DFT results

Task: estimate the RPBE result for the (110) surface of chalcopyrite MgSiAs2 [#122] (remark: on (110), C next to Si, H to As and Si).
Answer: E_a(CH4(g) dissociative adsorption, RPBE) 1.738 eV and transition-state energy E_TS for dissociative adsorption of CH4 with the RPBE functional 1.74 eV

Task: estimate the r2SCAN+U result for the neutral point defect v_V in Ga4V2O9 (gallium vanadium oxide) [#12].
Answer: vacancy-induced Δμ_tot 1 Bohr magnetons

Q: What does HSE give for CsScSe2O6 [#186]?
A: The computed smallest valence-to-conduction band separation at the same k-point is 5.84 eV.
In experiments on CsScSe2O6 (Pnma), the optical gap is 5.2 eV (298 K, UV-vis diffuse reflectance).

Q: What does r²SCAN give for wolframite-type TaScO4?
A: The E_f is -3.49 eV atom⁻¹.